{"formula": "NiCu2Mn2O6", "sg": "R3", "xc": "AM05", "net magnetic moment [μB per atom]": 0.18}
{"formula": "orthorhombic sodium gold zirconium telluride (NaAu3ZrTe4)", "sg": "No. 44", "xc": "PBEsol", "highest zone-centre vibration of the computed cell [cm⁻¹]": 250.6, "energy relative to the P-43m order [meV/atom]": 58.95}
{"formula": "rhombohedral SrB2S4", "sg": "No. 148", "case": "(0001)-plane biaxial strain: +2%", "xc": "PBEsol", "hole mass (harmonic mean over directions) [m_e]": 1.545, "energy relative to the unstrained cell [meV/atom]": 4.662, "mean in-plane stress, positive in tension [GPa]": 1.885}
{"formula": "cubic intermetallic ScAgCd2", "sg": "No. 225", "xc": "SevenNet-l3i5 (machine-learned potential)", "lowest optical phonon at the zone centre (negative if imaginary) [cm⁻¹]": 88.35}
{"formula": "trigonal barium scandium iridium oxide (BaScIrO6)", "sg": "No. 149", "xc": "MACE-MPA-0 (machine-learned potential)", "elastic constant C44 [GPa]": 27.09, "Poisson's ratio (Hill average)": 0.346, "longitudinal speed of sound in a polycrystal [km/s]": 4.449, "transverse speed of sound in a polycrystal [km/s]": 2.156, "elastic Debye temperature [K]": 284.6}
{"formula": "trigonal Ge3Cl2Br4", "sg": "No. 164", "case": "(0001) plane strained biaxially by +3.6%, remaining dimensions unchanged", "xc": "B3PW91", "calculated band gap [eV]": 3.40}
{"formula": "CdZnSe2", "sg": "P3m1", "xc": "PBEsol", "hole mass (harmonic mean over directions) [m_e]": 0.215}
{"formula": "Sr3BiO6", "sg": "R-3", "case": "+1% uniaxial strain along [0001]", "xc": "PBEsol", "volume [Å³ per atom]": 16.5}
{"formula": "orthorhombic titanium niobium oxide (Ti3NbO8)", "sg": "No. 65", "xc": "MGGAC", "calculated band gap [eV]": 0.00}
{"formula": "Sn2SeTe", "case": "sheet, +1.2% biaxial strain in its plane", "xc": "r²SCAN", "electron affinity [eV]": 3.49}
{"formula": "tetragonal intermetallic HfNbRuNi", "sg": "No. 99", "xc": "M06-SX", "calculated band gap [eV]": 0.00}
{"formula": "monoclinic intermetallic Co4PdNi", "sg": "No. 8", "xc": "EAM (force field)", "lowest optical phonon at the zone centre (negative if imaginary) [cm⁻¹]": 108.8}
{"formula": "trigonal barium hafnium manganese oxide (Ba3HfMn2O9)", "sg": "No. 164", "case": "sheared by +3% between the [0001] and [11-20] axes", "xc": "PBEsol+DMFT", "largest lasting moment of a d shell in the paramagnet [μB]": 2.980, "largest instantaneous moment of a d shell [μB]": 3.181}
{"formula": "orthorhombic Se", "sg": "No. 67", "case": "under 3 GPa", "xc": "r²SCAN+D3(BJ)", "volume [Å³ per atom]": 25.8, "experimental value": "Se (P21/c) at ambient pressure: volume 28.47 Å³/atom (173 K, diffraction)"}
{"formula": "monoclinic tantalum manganese selenide (Ta2MnSe4)", "sg": "No. 12", "case": "120° spiral spin structure", "xc": "PBEsol", "density of states within about 0.4 eV of the Fermi level [states/eV per atom]": 0.411, "largest spin moment on one atom [μB]": 3.878, "energy relative to the parallel start [meV per Mn atom]": -52.25}
{"formula": "D024 TiPt3", "sg": "No. 194", "case": "(0001)-plane biaxial strain: +2%", "xc": "PET-OMAD-S (machine-learned potential)", "energy relative to the unstrained cell [meV/atom]": 15.25, "mean in-plane stress, positive in tension [GPa]": 7.856}
{"formula": "SiGe4", "sg": "R-3m", "case": "at 4.5 GPa", "xc": "mBJ", "hole mass (harmonic mean over directions) [m_e]": 0.153}
{"formula": "triclinic C18H10Cl2O2Se2", "sg": "No. 2", "case": "under 1 GPa", "xc": "r²SCAN+D3(BJ)", "longest distance from Cl to its first shell of neighbours [Å]": 1.736, "change in volume [%]": -6.008}
{"formula": "cubic calcium tin sulfide (CaSnS3)", "sg": "No. 221", "case": "under 12 GPa", "xc": "vdW-DF-cx", "Poisson's ratio (Hill average)": 0.343, "longitudinal speed of sound in a polycrystal [km/s]": 6.422, "transverse speed of sound in a polycrystal [km/s]": 3.136, "elastic Debye temperature [K]": 375.1}
{"formula": "tetragonal intermetallic Fe6PtPdAg2", "sg": "No. 99", "xc": "HSE06", "net magnetic moment [μB per atom]": 2.00}
{"formula": "tetragonal iron gallium oxide (FeGaO4)", "sg": "No. 109", "xc": "PBEsol", "density of states within about 0.4 eV of the Fermi level [states/eV per atom]": 0.337, "largest spin moment on one atom [μB]": 2.000}
{"formula": "cubic intermetallic AgCu4Sn", "sg": "No. 216", "xc": "HSE06", "density of states within about 0.2 eV of the Fermi level [states/eV per atom]": 0.313}
{"formula": "hemusite (Cu6SnMoS8)", "xc": "SG4", "hole mass (harmonic mean over directions) [m_e]": 0.495}
{"formula": "tetragonal In7NP6", "sg": "No. 119", "xc": "PBEsol", "volume [Å³ per atom]": 23.7}
{"formula": "monoclinic rubidium strontium tin sulfide (Rb2SrSn2S4)", "sg": "No. 12", "xc": "PBEsol", "volume [Å³ per atom]": 29.5}
{"formula": "tetragonal intermetallic Lu2NiGa", "sg": "No. 123", "xc": "MACE-MPA-0 (machine-learned potential)", "elastic constant C44 [GPa]": 42.18, "Poisson's ratio (Hill average)": 0.306, "longitudinal speed of sound in a polycrystal [km/s]": 3.676, "transverse speed of sound in a polycrystal [km/s]": 1.945, "elastic Debye temperature [K]": 239.1}
{"formula": "triclinic copper molybdenum selenide (CuMoSe4)", "sg": "No. 2", "xc": "HSE06", "volume [Å³ per atom]": 20.6}
{"formula": "monoclinic intermetallic NiAu2", "sg": "No. 12", "case": "under 16 GPa", "xc": "r²SCAN", "net magnetic moment [μB per atom]": 0.17}
{"formula": "monoclinic hafnium titanium oxide (HfTi3O8)", "sg": "No. 8", "xc": "PBE0", "calculated smallest direct gap [eV]": 4.785}
{"formula": "monoclinic intermetallic MoRu6", "sg": "No. 12", "case": "(001)-plane biaxial strain: -2.4%", "xc": "GFN1-xTB (tight binding)", "energy relative to the unstrained cell [meV/atom]": 16.63, "mean in-plane stress, positive in tension [GPa]": -8.109}
{"formula": "monoclinic hafnium titanium palladium arsenide (Hf2TiPd4As4)", "sg": "No. 6", "xc": "PET-OMAD-S (machine-learned potential)", "formation energy [eV per atom]": -0.79}
{"formula": "hexagonal lithium selenide (LiSe)", "sg": "No. 194", "xc": "PBEsol+D3(BJ)", "calculated band gap [eV]": 0.00}